First-principles data

Within PBEsol, ZrOS (zirconium oxysulfide) (P213) is found to have an a of 5.677 Å. As measured, ZrOS (P213) has a = 5.696 Å (diffraction). keatite (silica) was studied in PBEsol, where its ΔE_f equals -2.86 eV per atom. When SiO2 (P3121) is measured, the formation enthalpy is -910.9 kJ/mol (298 K, Kubaschewski thermochemical tables). The (0001) surface of δ-Al3Ni2 (P-3m1) (9.8 Å film) was studied in PBE, where its E_surf equals 1.68 J/m2. ZnO (zinc oxide) (F-43m) was studied in MACE-MPA-0+D3(BJ) (machine-learned potential), where its average volume per atom equals 12.2 Å^3/atom. When ZnO (P63mc) is measured, the volume is 11.90 Å³/atom (293 K, diffraction). A neutral Ti-on-Al antisite in Ti3AlN4 (P-43m) (32-atom cell, from the pure elements) was studied in LDA (remark: doubtful: it includes the strain energy of another functional's geometry), where its energy of formation equals -1.64 eV. Within MACE-MPA-0+D3(BJ) (machine-learned potential), InAlSSe (Pm) is found to have an average volume per atom of 25.7 Å^3/atom. Within MEAM (force field), NiPt7 (Fmmm) (close pair) is found to have a pair association energy (negative favors association) of 0.073 eV. Within LDA, a (100) thin film of MoPt (film thickness ca. 11 Å, {0001} surface in the underlying hexagonal setting, Re substitution at the outermost Mo positions) is found to have a workfunction of 5.67 eV. Within PBEsol, a Ru(Al) (q = 0) center in TiRu2Al (P4/mmm) (32-atom simulation cell) (remark: doubtful: the average over energy may be far from the value at the Fermi level itself, and can even change the other way) is found to have a DOS near E_F (about ±0.4 eV) of 0.564 states/eV per atom. Within WC, ordered Ge0.125Si0.875 (R3) is found to have a DOS near E_F (about ±0.4 eV) of 0.144 states/eV per atom. A Sn(P) center in Au2PbP2 (Cmcm) (sublattice concentration 1/12) was studied in PET-OMat-S (machine-learned potential), where its energy of substitution equals 0.61 eV. MoSTe (R3m) was studied in LDA, where its ΔE_f equals -0.66 eV per atom. Within PBE, the (11-20) face of ordered In0.5Al0.5Bi (R-3m) (film 4.3 angstroms in thickness) is found to have a theoretical band gap E_g of 0.15 eV. Within PW91, In2Al2SbPAs2 (Pm) (remark: doubtful: it includes the strain energy of another functional's geometry) is found to have an E_mix (ref. InAlPAs and InAlSbAs, both Pmn21) of 14.88 meV/atom. Within PBE+D3, the (100) face of CeCu2SiGe (I4mm) (film 4.1 angstroms in thickness) is found to have a theoretical band gap E_g of 0.00 eV. Within PET-OMat-S (machine-learned potential), the (010) face of Zr2NiZnAl2 (C2/m) (film 3.8 angstroms in thickness) is found to have an E_surf of 1.63 J/m2. Within r2SCAN, GaAl3Sb2As2 (Amm2) is found to have a ΔE_f of -0.38 eV per atom. Within PBEsol, the (110) face of zinc-blende indium antimonide (F-43m) (film 9.4 angstroms in thickness) is found to have a CBM depth below vacuum of 3.71 eV. Measurements on the (110) surface of InSb (F-43m) find an electron affinity of 4.59 eV (single crystal, (110) face, photoelectric threshold minus gap). ordered Mo0.5W0.5S2 (Cm) was studied in PBE+D3(BJ), where its directionally averaged hole effective mass (harmonic mean) equals 0.660 m0. Zr2MoWO10 (Cm) was studied in PBE (remark: doubtful: it includes the strain energy of another functional's geometry), where its E_mix (ref. ZrMoO5 and ZrWO5, both Pm) equals 0.797 meV/atom. Within PBEsol, the (10-10) face of InBi (indium bismuthide) (P63/mmc) (film 10.8 angstroms in thickness) is found to have an average nearest-neighbour interatomic distance of 3.082 Å, a distance between the top and bottom atomic planes of the slab of 10.03 Å and a minimum interatomic distance of 3.047 Å. In2Al2As3Sb (Amm2) was studied in PBEsol, where its crystallographic density D_x equals 4.854 g/cm^3, its average nearest-neighbour interatomic distance equals 2.543 Å, its a equals 4.249 Å, its b-axis lattice constant equals 8.459 Å, its cell length c equals 12.00 Å and its average distance from As to its 4 nearest neighbors equals 2.573 Å. Within PBEsol, Pd6ZnAl (P4/mmm) is found to have an a of 3.855 Å, a cell length c of 7.665 Å, a crystallographic density D_x of 10.65 g/cm^3, an average nearest-neighbour interatomic distance of 2.712 Å and an average distance from Pd to its 12 nearest neighbors of 2.721 Å. The (11-20) face of PbSiGe2 (P3m1) (film 8.3 angstroms in thickness) was studied in PBEsol, where its E_surf equals 0.68 J/m2. A Sn(i) (q = 0) center in ZrSnTe4 (P2/m) (24-atom simulation cell) was studied in r2SCAN, where its DOS near E_F (about ±0.4 eV) equals 0.384 states/eV per atom. Within PBEsol, ordered LiCl0.8Br0.2 (I4/mmm) is found to have an a of 3.642 Å and a cell length c of 25.65 Å. A V(S) (q = 0) center (site 2 of 3) in ordered Hf0.75Ti0.25S2 (P2/m) (24-atom simulation cell) was studied in rev-vdW-DF2, where its total magnetization of the cell equals 1.983 μ_B and its largest on-site spin moment equals 0.638 μ_B. The (010) face of TiGeO4 (Cmmm) (film 16.1 angstroms in thickness) was studied in LDA+U, where its ionization energy equals 7.76 eV. Within PBE+D3, the (010) face of In2GaN2As (Imm2) (film 7.5 angstroms in thickness) is found to have a DOS near E_F (about ±0.2 eV) of 0.178 states/eV per atom. Cd3SSeTe (Imm2) was studied in Stillinger-Weber (force field) (remark: without LO-TO splitting), where its highest-frequency Γ mode without LO–TO splitting equals 363 cm^-1. A V(Si) (q = 0) center in LiBSiO4 (I-4) (35-atom cell, μ_i = μ_i(pure element)) was studied in PW91 (remark: doubtful: it includes the strain energy of another functional's geometry), where its energy of formation equals 13.83 eV. Within PET-OMat-S (machine-learned potential), Sn2Ge2TeSe3 (Cm) is found to have an average volume per atom of 28.0 Å^3/atom.